In experiments on Tl2O (R-3m), the formation enthalpy is -175.3 kJ/mol (298 K).
Q: What does vdW-DF3-opt2 give for rhombohedral Tl$_{2}$O (space group R-3m, no. 166)?
A: The formation enthalpy is -0.65 eV/atom.

Task: estimate the DFT-r2SCAN result for the (11-1) surface of Cs3BAs2 (space group C2/c).
Answer: surface energy σ 0.17 J/m^2

Task: estimate the HSE06+D3 result for Sn2P2S6 (space group R-3) (no spin).
Answer: computed band gap 2.02 eV

Task: estimate the DFT-r2SCAN result for tetragonal NbRu$_{2}$Zn (space group P4/mmm, no. 123).
Answer: shear elastic modulus 99 GPa and E-modulus 260 GPa

Task: estimate the r2SCAN+rVV10 result for monoclinic Ag$_{5}$Hg$_{4}$P$_{8}$Cl$_{5}$ (space group C2/m, no. 12).
Answer: formation enthalpy -0.38 eV/atom

Q: What does the study of adsorption in BEEF-vdW (on RPBE's structures) give for the monoclinic Cu$_{2}$ZrTe$_{3}$(20-1) surface (space group C2/m, no. 12)?
A: The standard deviation of the hydrogen adsorption energy over the BEEF-vdW ensemble is 0.13 eV.

Task: estimate the r2SCAN+rVV10 result for the (001) surface of FeTe (space group Cmme).
Answer: ionisation energy 4.58 eV

Q: What does DFT-r2SCAN give for trigonal Lu$_{3}$SeS$_{2}$ (space group P-3m1, no. 164)?
A: The bulk modulus B is 102 GPa.

When Ba3W2O9 (R-3c) is measured, the volume is 14.80 Å³/atom (diffraction).
Q: What does DFT-r2SCAN give for rhombohedral Ba$_{3}$W$_{2}$O$_{9}$ (space group R-3m, no. 166)?
A: The atomic volume is 14.2 Å³ per atom.

Task: estimate the r2SCAN+U result for monoclinic Li$_{2}$Ni$_{3}$Si$_{3}$O$_{10}$ (space group C2/c, no. 15) (remark: the magnetic order is undecided).
Answer: net magnetic moment μ 0.11 μ_B/atom

Task: estimate the DFT-HSE06 result for orthorhombic Ba$_{7}$Cu$_{24}$MgO$_{32}$ (space group Fmm2, no. 42) (remark: the magnetic order is undecided).
Answer: net magnetic moment μ 0.00 μ_B/atom

Task: estimate the DFT-r2SCAN result for Sm2Si2O7 (space group Fd-3m).
Answer: formation enthalpy -3.22 eV/atom

Q: What does DFT-r2SCAN give for Zr2MoSi2 (space group P4/mbm)?
A: The mass density is 6.49 g/cc, the signed distance to the hull of all other phases (positive above) is 8 meV/atom, the energy of cohesion is 6.11 eV/atom and the total density of states (TDOS) at E$_{F}$ is 0.31 per eV per atom.

Task: estimate the r2SCAN+rVV10 result for La5Sb4Te (space group Immm).
Answer: atomic volume 34.6 Å³ per atom

Task: estimate the r2SCAN+U result for cubic ErCrF$_{6}$ (space group Fm-3m, no. 225) (remark: 4f moments left out).
Answer: maximum local magnetic moment 2.41 Bohr magnetons, net magnetization 0.00 T and lowest energy among non-FM spin configurations, referenced to FM -1 meV per magnetic atom

Q: What does r2SCAN+rVV10 give for cubic RhAsPo (space group P2$_{1}$3, no. 198)?
A: The shear elastic modulus is 71 GPa and the E-modulus is 180 GPa.

Q: What does r2SCAN+rVV10 give for the cubic AgCdSb(210) surface (space group F-43m, no. 216)?
A: The surface energy σ is 0.74 J/m^2.

Q: What does DFT-r2SCAN give for monoclinic V$_{2}$O(AsO$_{4}$) (space group C2/m, no. 12)?
A: The degree of elongation of the equilibrium particle shape is 1.06, the ECS flatness is 1.19, the fractional area of the dominant set of symmetry-equivalent faces on the Wulff polyhedron is 41 %, the mean specific surface energy of the Wulff polyhedron is 0.36 J/m^2, the 5 nm particle formation energy is -1.990 eV/atom and the particle sphericity from the Wulff construction is 0.89.

Task: estimate the DFT-r2SCAN result for cubic RuSi$_{26}$C$_{27}$ (space group F-43m, no. 216).
Answer: mass density 3.41 g/cc, signed distance to the hull of all other phases (positive above) 76 meV/atom and energy of cohesion 6.40 eV/atom

Task: estimate the DFT-r2SCAN result for the (100) surface of GdCuSb2 (space group P4/nmm).
Answer: surface energy σ 0.86 J/m^2

Measurements on InCo4Dy (F-43m) find a saturation moment per atom of 0.9283 μB (5 K, SQUID magnetization along the easy axis [001]).
Q: What does DFT-r2SCAN give for cubic InCo4Dy (space group F-43m) (remark: 4f moments left out)?
A: The net magnetic moment μ is 1.06 μ_B/atom.

Q: What does DFT-HSE06 give for Ba3Ga3TaSi2O14 (space group P321)?
A: The net magnetic moment μ is 0.00 μ_B/atom.

Q: What does DFT-PBEsol give for hexagonal Zr$_{5}$Ge$_{3}$ (space group P6$_{3}$/mcm, no. 193)?
A: The mean formation energy of a set of vacancies is 2.44 eV.

Q: What does r2SCAN+rVV10 give for cubic Sc$_{6}$Mg$_{2}$O (space group Fm-3m, no. 225)?
A: The atomic volume is 20.7 Å³ per atom.